Crystal	Space group	System	Method	Remark	Result	observed
CoPtNiAl	R3m	-	EAM (force field)	doubtful: it relaxed to a cell whose proportions differ from the given one's by over 8%	lowest optical phonon frequency at Γ (imaginary shown as negative) 65.80 cm^-1	-
anticotunnite Mg2Si(010) slab	-	6.3 Å thick layer	r2SCAN meta-GGA	doubtful	work function Φ 4.34 eV	-
CaZn3Al(100) slab	I4mm, tetragonal	8.3 Å thick layer	PET-MAD-S 1.6 (machine-learned potential)	-	surface energy per unit area 1.05 J m⁻²	-
BaYb2NiO5(100) slab	Immm, orthorhombic	7.4 Å thick layer	optPBE-vdW	doubtful: the cells may be in different spin or electronic states, so their differences needn't come from the stated change; 4f levels left out; 4f moments left out	maximum local spin moment 1.364 μ_B	-
Hf2ZrCo2Si3	Cmcm, orthorhombic	neutral vacancy on the silicon sublattice (VSi) (next to 2 Co, 4 Hf and 3 Zr), 48 atoms per supercell	r2SCAN meta-GGA	-	average outward relaxation of the first-neighbor shell around the defect -0.013 angstrom; greatest distance moved by any host atom 0.182 angstrom	-
Au2Ag7Ga2(110) slab	C2/m, monoclinic	9.3 Å thick layer	HISS	-	DOS within ~0.2 eV of E_F 0.269 states/eV per atom	-
InS	-	Sn substituting for In in a sheet, 1 in 18	r2SCAN meta-GGA	doubtful	net spin magnetic moment per cell 0.500 μ_B; maximum local spin moment 0.077 μ_B	-
ScSi	Pnma	(001) surface, 7.9 Å film	WC	-	work function Φ 3.85 eV	-
MnP-type ZrTe	-	-	PET-MAD-S 1.6 (machine-learned potential)	-	atomic volume 24.9 Å^3/atom	volume = 24.20 Å³/atom (293 K, diffraction)
Li2Pb2S3	C2/m, monoclinic	-	r2SCAN meta-GGA	-	atomic volume 23.0 Å^3/atom	-
K2NaCuF6	Fm-3m	-	r2SCAN0	doubtful	calculated maximum gap around the Fermi energy 5.567 eV	-
Hf2Ni4ZnGa	P-3m1, trigonal	-	r2SCAN+rVV10	-	atomic volume 13.9 Å^3/atom	-
Hf3Cd2HgGa6	C2/m, monoclinic	-	MACE-MPA-0 (machine-learned potential)	-	S-wave velocity of the polycrystalline material 2.027 km/s; elastic Debye temperature θ_D 255.8 K	-
Ti6VRh5	Cmmm	-	GAM	doubtful: it includes the strain energy of another functional's geometry	formation enthalpy -0.59 eV atom⁻¹	-
La2CoSi(11-20) slab	R3m, rhombohedral	6.1 Å thick layer	r2SCAN meta-GGA	-	work function Φ 2.80 eV	-
Sc2InN3	Pmmm, orthorhombic	neutral vacancy on the scandium sublattice (VSc) (site 2 of 3), 48-atom cell, chemical potentials of the pure elements	mBEEF	doubtful: it includes the strain energy of another functional's geometry	ΔE_f 9.34 eV	-
tetragonal rutile VO2(001) slab	-	5.6 Å thick layer	DFT-LDA	doubtful: it includes the strain energy of another functional's geometry	surface energy per unit area 1.55 J m⁻²	-
Mg4NbSbAs6	Cm, monoclinic	-	r2SCAN meta-GGA	-	median photon energy hν for optical transitions 3.049 eV	-
Y6CoBr10	P-1, triclinic	-	DFT (PBEsol)	-	formation enthalpy -1.72 eV atom⁻¹	-
KAg2VO4	I-42m, tetragonal	neutral vacancy on the vanadium sublattice (v_V), 32-atom cell, chemical potentials of the pure elements	DFT-LDA	doubtful: it includes the strain energy of another functional's geometry	ΔE_f 14.06 eV	-
Al4GaSb3Se3	Pmm2, orthorhombic	-	DFT (PBEsol)	-	formation enthalpy -0.38 eV atom⁻¹	-
La5RuTe4	-	(001)-oriented slab, around 10 Å in thickness, indices relative to the ordered structure's axes, outermost Ru exchanged for Ti	r2SCAN meta-GGA	doubtful	work function Φ 2.92 eV	-
Zr2NiS4(010) slab	Cm, monoclinic	9.1 Å thick layer	HSE06 hybrid DFT	-	calculated E_g (direct) 0.987 eV	-
InAl2P3	R3, rhombohedral	neutral vacancy on the phosphorus sublattice (VP) (site 4 of 4), 48 atoms per supercell	vdW-DF2	-	net spin magnetic moment per cell 0.995 μ_B; maximum local spin moment 0.049 μ_B	-